crystal & symmetry & case & method & remark & result & experimental value \\
\hline
HfSe$_{3}$ (hafnium triselenide) & P2$_{1}$/m, monoclinic & freestanding sheet, 3-layer slab & r²SCAN+D3(BJ) & - & VBM depth below vacuum 5.56 eV & - \\
CuGaSn$_{2}$O$_{6}$ & R3, rhombohedral & - & r2SCAN & - & DOS within ~0.4 eV of E$_{F}$ 0.601 states/eV per atom & - \\
K$_{2}$N$_{2}$O$_{5}$ & P1, triclinic & substitutional Se on the O site (site 2 of 5), site fraction 1/20 & HSE06 & - & mean dopant–nearest-neighbour distance 1.859 Å; ΔV/V (per-atom volumes) 3.577 % & - \\
FeRh$_{4}$ & I4/mmm, tetragonal & (101) facet, thickness t = 7.9 Å & PBEsol & not the ground state & surface energy per unit area 2.75 J/m2 & - \\
ordered Sc$_{0.2}$In$_{0.4}$Al$_{0.4}$N & Cm, monoclinic & - & PBEsol & doubtful & hole eff. mass (directional harmonic avg.) 1.445 m0 & - \\
ordered NaSn$_{0.5}$Ge$_{0.5}$F$_{2}$Br & Pm, monoclinic & - & TASK & doubtful & m$_{e}$* 1.18 m0 & - \\
Co$_{3}$GaN & R$\bar{3}$m, rhombohedral & substitutional O on the N site, site fraction 1/7 & r2SCAN & - & DOS within ~0.4 eV of E$_{F}$ 0.483 states/eV per atom; near-E$_{F}$ spin polarization -51.38 %; total spin magnetic moment of the cell 22.35 μ_B; highest spin magnetic moment among all atomic sites 1.091 μ_B & - \\
Nb$_{4}$CoAs & P4/mcc, tetragonal & (101) facet, thickness t = 3.9 Å & r2SCAN & - & surface energy per unit area 2.05 J/m2 & - \\
NiAl$_{7}$ & Fm$\bar{3}$m, cubic & - & PBEsol+DMFT & - & maximum PM-phase persistent d-shell moment 0.046 μ_B; largest unscreened (instantaneous) d-shell local moment 0.977 μ_B & - \\
BaCuSbSe3 & P21/m & (010) surface, 8.2 Å film & LDA & - & VBM depth below vacuum 4.43 eV & - \\
ordered Sr$_{0.25}$Ca$_{0.75}$Pt$_{2}$ & Cm, monoclinic & substitutional Ba on the Ca site (next to 1 Ca, 12 Pt and 3 Sr), site fraction 1/9 & r²SCAN+SOC & doubtful: it includes the strain energy of another functional's geometry & energy of substitution 0.60 eV & - \\
TaMnIr$_{2}$ & P4/mmm, tetragonal & neutral missing Mn atom, simulation box of 32 atoms & r2SCAN & doubtful: it relaxed to a cell whose proportions differ from the given one's by over 8% & DOS within ~0.4 eV of E$_{F}$ 0.556 states/eV per atom; near-E$_{F}$ spin polarization -21.08 %; total spin magnetic moment of the cell 26.1 μ_B; highest spin magnetic moment among all atomic sites 3.845 μ_B & - \\
Ta$_{6}$CrRu & I4/mmm, tetragonal & (100) facet, thickness t = 8.9 Å & PBEsol & - & work function φ 4.67 eV & - \\
ordered In$_{0.5}$Ga$_{0.5}$S$_{0.5}$Se$_{0.5}$ & P3m1, trigonal & freestanding sheet, 4-layer slab & HSE06+D3 & - & calculated smallest direct gap 1.754 eV; hole eff. mass (directional harmonic avg.) 4.251 m0 & - \\
As$_{2}$Se$_{3}$ (arsenic selenide) & C2/m, monoclinic & - & PET-OMat-S+D3(BJ) (machine-learned potential) & - & mean atomic volume 23.3 Å^3/atom & volume = 23.13 Å³/atom (diffraction) \\
ordered Hg$_{0.2}$Zn$_{0.8}$S$_{0.2}$Te$_{0.8}$ & Imm2, orthorhombic & (100) facet, thickness t = 4.3 Å & r2SCAN & - & VBM depth below vacuum 5.68 eV & - \\
LiLaRhSi$_{2}$ & F222, orthorhombic & - & PBEsol & doubtful: it relaxed to a cell whose proportions differ from the given one's by over 8% & bulk modulus B$_{0}$ 109 GPa & - \\
InNbO$_{3}$ & R$\bar{3}$, rhombohedral & freestanding sheet, 4-layer slab & r2SCAN & - & conduction band minimum below the vacuum level 3.44 eV & - \\
SrAuP & Immm, orthorhombic & (100) facet, thickness t = 4.3 Å & SOGGA & - & calculated smallest direct gap 0.701 eV & - \\
Pd$_{4}$CuIn & C2/m, monoclinic & (110) facet, thickness t = 10.4 Å & HSE06 & - & DOS within ~0.2 eV of E$_{F}$ 0.291 states/eV per atom & - \\
In$_{3}$Al$_{2}$NP$_{4}$ & Cm, monoclinic & - & LDA & doubtful: it includes the strain energy of another functional's geometry & E$_{form}$ -0.38 eV/atom & - \\
Cs$_{2}$AgAuCl$_{4}$F$_{2}$ & Fmmm, orthorhombic & - & HSE06 & doubtful: two programs disagree under PBEsol & calculated energy gap 2.26 eV & - \\
Al$_2$Mn$_2$YC & No. 123 & neutral aluminum vacancy, pure-element reservoirs, 24-atom supercell & PET-OMat-S (machine-learned potential) & - & formation energy 1.85 eV & - \\
HfZr$_{2}$Zn$_{3}$ & P4/mmm, tetragonal & (110) facet, thickness t = 4.6 Å & HSE06 & doubtful: the cell's symmetry or starting geometry may have kept it from a lower structure & work function φ 4.14 eV & - \\
Rh$_{2}$Pd$_{13}$ & P$\bar{1}$, triclinic & (100) facet, thickness t = 9.0 Å & PBEsol & - & DOS within ~0.2 eV of E$_{F}$ 1.935 states/eV per atom; near-E$_{F}$ spin polarization -3.27 %; highest spin magnetic moment among all atomic sites 0.491 μ_B & - \\
Nb$_{2}$VMo & F$\bar{4}$3m, cubic & (110) facet, thickness t = 8.9 Å & vdW-DF3-opt1 & doubtful: it includes the strain energy of another functional's geometry & surface energy per unit area 2.55 J/m2 & - \\
HgZnSeTe & R3m & Cu substituting for Hg (next to 3 Se and 1 Te), 1 in 8 & HSE06 & - & calculated widest DOS gap near the Fermi level E$_{F}$ 0.666 eV; calculated gap between the highest occupied and lowest unoccupied levels 0.000 eV & - \\
Yb3Cu4Si4 & C2/m & Al substituting for Si (6-fold site), 1 in 12 & r2SCAN & - & lattice parameter a 7.742 Å; b 13.49 Å; c 4.138 Å; doped-site bond distance d$_{avg}$, averaged over the 6 nearest neighbours 2.568 Å; ΔV/V (per-atom volumes) 0.778 % & - \\
CdZn2SSe2 & I-4m2 & Br substituting for Se, 1 in 10 & PBEsol & - & energy of substitution 1.02 eV & - \\
ordered Sr$_{0.5}$Ca$_{0.5}$B$_{2}$C$_{2}$ & I422, tetragonal & - & HSE06 & - & calculated energy gap 0.96 eV & - \\
MnFe2Co & Pmm2 & - & PBEsol & - & min. optical phonon freq. at Γ (imag. as negative) 109.6 1/cm & - \\
Ba$_{3}$Fe$_{2}$PbO$_{9}$ & P$\bar{3}$m1, trigonal & - & r2SCAN & - & lattice parameter a 5.724 Å; c 7.029 Å & - \\